Within r²SCAN, the (110) surface of ZrTiSi4 (zirconium titanium silicide) in F222 (8.6 Å thick) is found to have a DOS near EF (about ±0.2 eV) of 0.568 states/eV per atom.

Within PBE, a neutral missing Sn atom (6-fold site) in intermetallic Pt2Sn3 in P6_3/mmc (Pt-rich environment, 30 atoms per supercell) (remark: doubtful: it includes the strain energy of another functional's geometry) is found to have an E_f of 0.9 eV.

Within PBEsol, the (010) surface of intermetallic Ag2CuSn in P2_1/m (6.8 Å thick) is found to have a workfunction of 4.6 eV.

Within r²SCAN, bcc elemental iron is found to have a net spin moment of 2.6 μB/atom. In the lab, it shows a saturation moment per atom of 2.2 μB (bulk).

A P substitutional on Se in Al2SeS in P-6m2 (-2.25% biaxial strain in the (0001) plane, 1/8 doping) was studied in r2SCAN+D4 (remark: doubtful: this method may have relaxed the cell to another structure than the given one), where its M_tot per cell equals 0.994 μB and its maximum local spin moment equals 0.241 μB.

The (001) surface of Co3Ni2 in C2/m (11.6 Å film) was studied in r²SCAN, where its workfunction equals 4.4 eV.

MgBrI in P3m1 was studied in PBE+D3(BJ), where its lattice parameter a equals 3.986 Å, its lattice constant c equals 6.528 Å, its density equals 4.274 g/cm^3, its average nearest-neighbor distance equals 2.771 Å and its avg. interlayer spacing equals 6.528 Å.

Within PBE, the (110) surface of intermetallic V2RuFe in P4/mmm (6.2 Å thick) (remark: doubtful: it includes the strain energy of another functional's geometry) is found to have a surface energy σ of 2.6 J/m2.

In2GaAs2Sb in P3m1 was studied in PBE, where its DOS near EF (about ±0.4 eV) equals 0.095 states/eV per atom.

Within AM05, the (010) surface of tantalum(V) oxide in Cmmm (19.7 Å thick) is found to have an ionization potential of 5.3 eV.

InGaAl4P6 in P3m1 was studied in PET-OMat-S+D3(BJ) (machine-learned potential), where its C44 equals 37.90 GPa and its highest Gamma-point phonon wavenumber of the calculated cell equals 478.6 cm⁻¹.

Within PBE, the (100) surface of Pb2CdAs2 in Cmc21 (9.0 Å film) is found to have an electron affinity (EA) of 3.9 eV.

ZrBr2Cl2 in P2 was studied in PBE+D3(BJ), where its mixing energy relative to ZrCl4 and ZrBr4 in the P2/c structure equals 2.383 meV/atom.

The (001) surface of rock-salt CsCl in Fm-3m (13.8 Å film) was studied in PBEsol+D3(BJ), where its surface energy σ equals 0.2 J/m2.

The (100) surface of GeSi3 in Fmm2 (H-terminated 5.8 Å slab) was studied in PBEsol, where its calculated electronic band gap equals 1.6 eV.

A Cl substitutional on O (next to 3 Pt) in IrPtO4 (iridium platinum oxide) in P-3m1 (biaxial ε∥ = -1.6% on (0001), 25% Cl) was studied in PBE+D3(BJ), where its lattice parameter a equals 3.094 Å, its lattice constant c equals 9.525 Å and its ΔV_atom/V_atom equals 11.82 %.

Within PBE, the (11-20) surface of Sn2CGe in P3m1 (7.9 Å thick) is found to have a calculated direct band gap of 0.580 eV.

Within PBEsol, a neutral missing Ga atom in AgCuGa2O4 (silver copper gallium oxide) in P-6m2 (32 atoms per supercell) is found to have a mean outward NN displacement Δr around the defect of 0.131 Å and a largest atomic shift in the host crystal of 0.166 Å.

Within PBE, the (11-20) surface of InGaAsSb in P3m1 (6.5 Å film) is found to have an electron affinity (EA) of 4.4 eV.

Within LDA, a neutral Mn-on-Ti antisite in Sr2TiMnO6 in I4/m (40-atom cell) is found to have a M_tot per cell of 15 μB and a maximum local spin moment of 2.276 μB.

Within PBEsol, a neutral missing Ru atom in ruthenium oxide in P4_2/mnm (Ru-rich environment, 24 atoms per supercell) is found to have an E_f of 2.8 eV.

A sheet of W2SSe3 in C2/m (2 layers) was studied in r2SCAN+D3(BJ), where its ionization potential equals 5.4 eV.

Within HSE06@PBE, a neutral F interstitial in KAuF4 in I4/mcm (24-atom cell) is found to have a calculated HOMO-LUMO energy gap ΔEHL of 2.295 eV, a M_tot per cell of 1 μB and a maximum local spin moment of 0.370 μB.

The (110) surface of In2Si2O7 in C2/m (15.6 Å film) was studied in rVV10, where its electron affinity (EA) equals 5.2 eV.

Within r²SCAN, ZrTi3Co4Sb4 (zirconium titanium cobalt antimonide) in P-43m is found to have a me* of 1.93 m_e.

Within r2SCAN+SOC, a Ga substitutional on Si (site 1 of 2) in Sr3LaSi8 (strontium lanthanum silicide) in R32 (1 of 16 replaced) is found to have a DOS near EF (about ±0.4 eV) of 0.263 states/eV per atom.

Within r²SCAN, the (001) surface of intermetallic Ti2Pd3 in Cmcm (9.1 Å thick) is found to have a DOS near EF (about ±0.2 eV) of 0.793 states/eV per atom.

awaruite (Ni3Fe) was studied in PBEsol, where its atomic volume equals 11 Å3/atom. Experimentally, it has a volume of 11.14 Å³/atom (diffraction).

Within PBEsol, Ta2NbC3 (tantalum niobium carbide) in Immm is found to have a bulk modulus K of 337 GPa.

Within PBE, YFe2B2 (yttrium iron boride) in I4/mmm is found to have a DOS near EF (about ±0.2 eV) of 0.731 states/eV per atom, a near-EF spin polarization of -44.51 % and a maximum local spin moment of 0.726 μB.

A sheet of boron nitride in Fmm2 (2-layer-thick film) was studied in r²SCAN, where its me* equals 0.44 m_e.

An As substitutional on S in a sheet of germanium(II) sulfide (1 of 16 replaced) was studied in PBE, where its ΔE_sub equals 1.6 eV.